[DFT-LDA] ferroelectric LiNbO₃ (space group R3c, rhombohedral): volume = 10.2 Å³/atom; vs measured: volume = 10.61 Å³/atom (293 K, diffraction)
[GW (G₀W₀@PBE)] ScInGa₂O₆ (space group R3, rhombohedral): theoretical smallest direct gap = 4.484 eV
[PET-OMAD-S+D3(BJ) (machine-learned potential)] Zr₂S₃Se (space group P3m1, trigonal): shear modulus (Hill average) = 32.12 GPa, Young's modulus (Hill average) = 78.54 GPa, elastic constant C11 = 127.7 GPa, elastic constant C12 = 28.22 GPa, elastic constant C13 = 17.79 GPa, elastic constant C33 = 65.91 GPa
[MACE-MPA-0 (machine-learned potential)] Li₂SrTaNbO₇ (space group I4mm, tetragonal): volume = 12.4 Å³/atom
[PET-MAD-S 1.6 (machine-learned potential)] TiTaNbN₃ (space group C2/c, monoclinic): formation energy = -1.42 eV/atom
[DFT-LDA] MnSe2 (space group Pa-3): density of states within about 0.4 eV of the Fermi level = 0.831 states/eV per atom, spin polarisation near the Fermi level = -85.43 %, largest spin moment on one atom = 1.086 μB; vs measured: MnSe2 (pyrite, Pa-3): ordered moment = 5 μB (for Mn)
[DFT-LDA] gray tin (Sn): volume = 33.0 Å³/atom; vs measured: volume = 34.19 Å³/atom (diffraction)
[PBE+U] EuNiF4 (space group Cmc21): largest spin moment on one atom = 6.740 μB
[r²SCAN] skutterudite IrSb₃: shear modulus (Hill average) = 68.89 GPa, Young's modulus (Hill average) = 170.5 GPa, elastic constant C11 = 219.6 GPa, elastic constant C12 = 52.61 GPa, elastic constant C44 = 60.58 GPa
[GGA-PBEsol] LuSbAs (space group C2, monoclinic), -1.5% uniaxial strain along [010]: volume = 22.8 Å³/atom
[MACE-MPA-0 (machine-learned potential)] FeCoNi₂B₂ (space group Fmm2, orthorhombic): lowest optical phonon at the zone centre (negative if imaginary) = 113.1 cm⁻¹
[r2SCAN+rVV10] GaBNP (space group P3m1, trigonal), at 0.5 GPa: theoretical band gap = 0.00 eV
[DFT-LDA] InSnBr₃ (space group Pnma, orthorhombic): mean electron effective mass = 0.30 m_e
[SevenNet-l3i5 (machine-learned potential)] BaPb₂Sn₃O₉ (space group P4/mmm, tetragonal), +4.5% uniaxial strain along [110]: volume = 14.6 Å³/atom
[GGA-PBEsol] RbW₂O₆ (space group Fm3̄m, cubic), +3% biaxial strain in the (001) plane, other dimensions held: density of states within about 0.2 eV of the Fermi level = 0.158 states/eV per atom, energy relative to the unstrained cell = 39.64 meV/atom, mean in-plane stress, positive in tension = 15.32 GPa
[GW (G₀W₀@PBE)] HfGeSi₂O₈ (space group C2/m, monoclinic): theoretical band gap = 5.43 eV
[AM05] SrBr₂ (space group P4₂/mnm, tetragonal) (remark: without LO-TO splitting): highest zone-center phonon frequency = 139 cm-1
[GGA-PBE] rutile VO2 (space group P42/mnm): density of states within about 0.2 eV of the Fermi level = 0.513 states/eV per atom, spin polarisation near the Fermi level = 96.63 %, largest spin moment on one atom = 1.051 μB
[GGA-PBEsol] wurtzite MgTe (space group P6₃mc, hexagonal), -0.5% biaxial strain in the (0001) plane: mean electronic relative permittivity = 5.567, long-wavelength refractive index (mean over directions) = 2.360, birefringence (extraordinary less ordinary index) = 0.027
[GGA-PBEsol] Mo₂Nb₂CN₃ (space group I4/mmm, tetragonal), at 10 GPa: volume = 10.0 Å³/atom
[rSCAN] InAlBi₂ (space group P4̄m2, tetragonal), +1.6% biaxial strain in the (001) plane: energy relative to the unstrained cell = 3.014 meV/atom, mean in-plane stress, positive in tension = 0.866 GPa
[r2SCAN+rVV10] GeBiSb₃Te₇ (space group P3m1, trigonal), -1.5% biaxial strain in the (0001) plane: volume = 31.8 Å³/atom
[PBEsol+D4] KNa₂AuO₂ (space group I4mm, tetragonal): volume = 17.9 Å³/atom; vs measured: KNa2AuO2 (Pnnm): volume = 18.71 Å³/atom (diffraction)
[GGA-PBE] MoReSe4, sheet, +1.5% uniaxial strain along a shortest lattice vector: lattice constant a = 3.294 Å, lattice constant b = 5.763 Å, mean distance to the nearest neighbour = 2.523 Å, height between the outermost atoms = 3.546 Å, shortest distance from Mo to its first shell of neighbours = 2.547 Å, longest distance from Mo to its first shell of neighbours = 2.600 Å